Q: What does DFT-r2SCAN give for NiAsSe (#198)?
A: The shear modulus is 62 GPa and the Young's modulus is 157 GPa.

Q: What does r²SCAN+U give for CaNiO2 (calcium nickel oxide) (#166)?
A: The largest atomic moment is 1.70 μB, the magnetisation is 0.00 T and the lead of parallel spins over the best other order is -1 meV per magnetic atom.

Task: estimate the DFT-r2SCAN result for BaTe3 (barium telluride) (#113).
Answer: bulk modulus 26 GPa

When AgGaTe2 (I-42d) is measured, the band gap is 1.32 eV (chalcopyrite, 300 K).
Task: estimate the QSGW with the vertex result for chalcopyrite AgGaTe2.
Answer: band gap by QSGW with the vertex 1.37 eV and least direct gap by QSGW with the vertex 1.37 eV

Q: What does DFT-r2SCAN give for the Er-Rh-In compound ErRhIn (#189)?
A: The energy of the cheapest swap of two unlike atoms is 1.34 eV.

Task: estimate the derived from HSE06, and from the study of a defect (r²SCAN, against HSE06's band edges) result for an interstitial H atom in pseudowollastonite-type SrSiO3.
Answer: formation energy of H⁺ at hydrogen's donor level 2.17 eV

Task: estimate the r²SCAN+rVV10 result for Hg8Cd15PdSe16S8 (#1).
Answer: bulk modulus 55 GPa

Task: estimate the r²SCANh result for Zr3Al2N (P4132).
Answer: volume 17 Å³/atom

Q: What does DFT-r2SCAN give for the La-Sn compound La3Sn4 (#63)?
A: The surface energy of the lowest termination of the easiest face is 0.67 J/m².

Experimentally, DyNbO4 (monoclinic fergusonite, C2/c) has a band gap of 4.93 eV (powder, UV-vis diffuse reflectance).
Task: estimate the DFT-HSE06 result for DyNbO4 (I41/a) (remark: 4f levels left out).
Answer: computed least direct gap 5.62 eV

Q: What does DFT-r2SCAN give for a (21-31)-oriented surface of Sr-Ag compound SrAg5 (#191)?
A: The surface energy is 0.9 J/m2.

Task: estimate the r²SCAN+rVV10 result for monoclinic NiP2 (#15).
Answer: magnetic moment 0.0 μB/atom

Measurements on Tl5Te3 (I4/mcm) find a formation enthalpy of -220 kJ/mol (experimental value quoted from earlier work).
Q: What does r²SCAN+rVV10 give for Tl5Te3 (I4/mcm)?
A: The formation energy is -0.3 eV/atom.

Q: What does an optimally tuned hybrid (PBE-based, with a spin-orbit correction) give for Al2BiP (aluminum bismuth phosphide) (#122)?
A: The computed excess of the least direct gap over the band gap, by the optimally tuned hybrid is 0.00 eV.

Q: What does DFT-HSE06 give for MgCr2Se4 (Fd-3m)?
A: The computed band gap is 1.6 eV.

Q: What does DFT-r2SCAN give for the Nb-W compound NbW4 (#12)?
A: The formation energy is 0.0 eV/atom.

Q: What does DFT-r2SCAN give for the Ti-Ta-Mo compound Ti2TaMo2 (#139)?
A: The formation energy is -0.1 eV/atom.

Task: estimate the DFT-r2SCAN result for Ti2Rh6B (titanium rhodium boride) (#225).
Answer: density 10.00 g/cm³, energy above competing phases -62 meV/atom, cohesive energy 6.09 eV/atom and states at Fermi level 0.56 per eV per atom

Q: What does DFT-r2SCAN give for Ti4BN3 (#12)?
A: The density is 5.12 g/cm³, the energy above competing phases is 113 meV/atom, the cohesive energy is 6.52 eV/atom and the states at Fermi level is 0.34 per eV per atom.

Task: estimate the DFT-r2SCAN result for ilmenite-type CaSnO3.
Answer: strongest infrared line 440 cm⁻¹, strength of the strongest infrared line 1092 km/mol per formula unit, strength per volume of all the infrared lines 49.75 km/mol per Å³, share of the strongest infrared line in the strength of all 33 % and highest vibration at Γ, without the longitudinal shift 624 cm⁻¹

Task: estimate the DFT-r2SCAN result for Bi3TiNbO9 (P21).
Answer: density 8.11 g/cm³, energy above competing phases -5 meV/atom and cohesive energy 5.29 eV/atom

Q: What does DFT-r2SCAN give for interstitial H in hexagonal MnPtGa (P63/mmc)?
A: The binding energy of one added H atom is -0.81 eV, the volume that one added H atom takes up is 5.6 Å³ and the change of the cell's net moment with one H atom added is 0.00 μB.

Task: estimate the PET-MAD, on structures that it relaxed and DFT didn't result for the (001) surface of LiIrSn4 (I4/mcm) (remark: on (001), O next to Li and Sn, H to Sn).
Answer: energy of H2O's fragments side by side by a learned potential, which relaxed the structures -0.49 eV

Task: estimate the DFT-PBEsol result for the Rh-Pd compound Rh2Pd13 (#164).
Answer: magnetic moment 0.0 μB/atom

Q: What does DFT-PBEsol give for a (113)-oriented surface of Fe-Pd compound Fe5Pd7 (#123)?
A: The work function is 5.0 eV.

Task: estimate the DFT-r2SCAN result for the Ca-Zn compound CaZn2 (#194).
Answer: density 4.86 g/cm³, energy above competing phases 21 meV/atom, cohesive energy 1.97 eV/atom and states at Fermi level 0.43 per eV per atom

Task: estimate the DFT-r2SCAN result for the La-Hf-Fe-Ir compound La8Hf15FeIr16 (#115).
Answer: shear modulus 30 GPa and Young's modulus 85 GPa

Task: estimate the DFT-PBEsol result for the (112) surface of Ca2In (Pnma).
Answer: work function 3.1 eV

Measurements on Zn2As2O7 (C2/c) find a volume of 12.13 Å³/atom (240 K, diffraction).
Q: What does DFT-r2SCAN give for Zn2As2O7 (#12)?
A: The volume is 12 Å³/atom.

Task: estimate the DFT-r2SCAN result for the Ta-Mn-Ir compound TaMnIr2 (#225).
Answer: largest atomic moment 4.01 μB, magnetisation 1.07 T, size of the spin polarisation at Fermi level 54 % and lead of parallel spins over the best other order 50 meV per magnetic atom

Q: What does DFT-r2SCAN give for a (11-21)-oriented surface of YPt2B (yttrium platinum boride) (#180)?
A: The surface energy is 1.8 J/m2.

Task: estimate the DFT-r2SCAN result for Zr4BN2 (#65).
Answer: volume 15 Å³/atom